Calculated properties

Crystal  Symmetry  Case  Method  Remark  Result  observed
Ti₅Mn₄Fe  No. 123  -  DFT (PBEsol)  -  density of states within about 0.4 eV of the Fermi energy 1.026 states/eV per atom; spin polarization P close to the Fermi level -32.13 %; highest spin magnetic moment among all atomic sites 0.858 μB  -
Ba6Pt2Au  P-31m  La substituting for Ba, 1 in 18  BEEF-vdW  -  density of states within about 0.4 eV of the Fermi energy 0.777 states/eV per atom  -
Ge₆S₃SeTe₂  No. 1  As-on-Te substitution (As_Te) (site 1 of 2), 1-in-4 replacement  OFR2  doubtful: it includes the strain energy of another functional's geometry  substitution energy E_sub 0.31 eV  -
V₃W₂Mo₃  No. 71  (100) surface plane, 6.1 Å thick film  HISS  doubtful: it includes the strain energy of another functional's geometry  surface formation energy 3.77 J m⁻²  -
In₃Te₂  No. 166  (112̄0) surface plane, 4.3 Å thick film  DFT (PBEsol)  doubtful  density of states within about 0.2 eV of the Fermi energy 0.281 states/eV per atom  -
Ti₂RhC  No. 166  (112̄0) surface plane, 4.4 Å thick film  AM05  -  computed E_gap 0.00 eV  -
Ti5CuSb3  P63/mcm  As substituting for Sb, 1 in 12  r2SCAN meta-GGA  -  a-axis length 8.110 Å; unit-cell edge length c 5.460 Å; average bond length at the dopant site (9 nearest neighbors) 2.758 Å; relative change in mean atomic volume -1.129 %  -
PdSeO₃  No. 12  nanosheet, 1 monolayer  HISS  -  computed E_gap 2.99 eV  PdSeO3 (P21/m): optical gap = 2.71 eV (nanostructure, 2 layers, UV-vis absorption)
TaNbPd10Ag4  Cmmm  -  DFT (PBEsol)  -  formation energy per atom -0.30 eV atom⁻¹  -
tetragonal Cu₂CdGeSe₄  -  -  vdW-DF3-opt1  -  computed widest band gap in the vicinity of the Fermi level 0.219 eV; computed occupied-unoccupied gap 0.024 eV  band gap = 1.14 eV (powder, external quantum efficiency edge)
HfMnIrRh  No. 216  -  PBEsol+DMFT  -  computed E_gap 0.00 eV  -
RbIF  -  film with its surfaces parallel to the (101) planes, about 8 Å thick, orientation given in the ordered crystal's axes, with sodium in place of the outermost rubidium  DFT (PBEsol)  -  computed minimum direct band gap 1.409 eV  -
Ba₂Au₃Ge  No. 25  Pd-on-Au substitution (Pd_Au) (next to 3 Au), 16.7% Pd substitution  vdW-DF3-opt1  -  density of states within about 0.4 eV of the Fermi energy 0.536 states/eV per atom  -
Y₄ScAu₅  No. 123  (110) surface plane, 4.9 Å thick film  HISS  -  computed E_gap 0.00 eV  -
V₄CrMn  No. 123  (110) surface plane, 8.1 Å thick film  r2SCAN meta-GGA  -  electron work function 4.76 eV  -
HfZrS₃Te  No. 10  -  rVV10  -  a-axis length 6.504 Å; lattice parameter b 3.723 Å; unit-cell edge length c 12.61 Å  -
Cs₂BaCd₂Se₄  No. 12  -  DFT (PBEsol)  doubtful  harmonic mean of the directional hole effective masses 1.167 m0  -
ZnCrAlS₄  No. 74  Si-on-Al substitution (Si_Al), 1-in-4 replacement  MS-PBEl  doubtful: it includes the strain energy of another functional's geometry  substitution energy E_sub 2.52 eV  -
NaLiBa2H6  P4/mmm  Mg substituting for Na, 1 in 4  DD-RSH-CAM  doubtful  total magnetic moment per cell 0.250 μB; highest spin magnetic moment among all atomic sites 0.006 μB  -
Zr6InC  R-3  (11-20) surface, 8.5 Å film  HSE06 hybrid DFT  -  computed E_gap 0.00 eV  -
SrCuS2  Cmcm  (001) surface, 9.0 Å film  r²SCAN+SOC  -  VBM depth below vacuum 4.91 eV  -
Sr3AuIn3Ge2  P-62m  (10-10) surface, 19.6 Å film  BLYP  -  electron work function 1.86 eV  -
RuTlF₆  No. 166  (112̄0) surface plane, 3.8 Å thick film  DFT (PBEsol)  -  surface formation energy 0.07 J m⁻²  -
Hf₂Zr₄Nb₂CN₇  No. 12  intermediate pair configuration  r²SCAN+D3(BJ)-ATM  -  density of states within about 0.4 eV of the Fermi energy 0.344 states/eV per atom; pair interaction energy (negative = attractive) 0.099 eV  -
CaAg2SnS4  I-42m  -  sX-LDA  -  computed minimum direct band gap 1.912 eV  -
Hf₂IrAl₃  No. 166  neutral Hf on the Ir site (Hf_Ir), 24-atom supercell, elemental reference states  optB88-vdW  doubtful: it includes the strain energy of another functional's geometry  defect formation enthalpy ΔH_f 2.96 eV  -
Y₃Si  No. 62  neutral vacant Y site (Vac_Y) (3-fold site), 32-atom supercell, Y-rich conditions  DFT (PBEsol)  -  defect formation enthalpy ΔH_f 2.15 eV  -
Pt₆Ag₃AuCu₄  No. 1  -  PET-OMAD-S (machine-learned potential)  -  B_0 185 GPa  -
RuGa₂Al₆  No. 157  neutral Ga on the Al site (Ga_Al) (13-fold site), 27 atoms/cell  r2SCAN meta-GGA  -  average outward displacement of the defect's nearest neighbors 0.015 Å; maximum change in position of a host atom 0.071 Å  -
Cs₂Pb₂STe₂  No. 12  -  r2SCAN meta-GGA  -  formation energy per atom -0.88 eV atom⁻¹  -
Nb2TiVO8  Imm2  (100) surface, 10.0 Å film  HSE06 hybrid DFT  doubtful: a label or description may not fit the structure that was computed  net spin moment 0.25 μ_B/atom  -
TiTaNbRh  No. 99  -  r2SCAN meta-GGA  -  a-axis length 3.192 Å; unit-cell edge length c 6.463 Å  -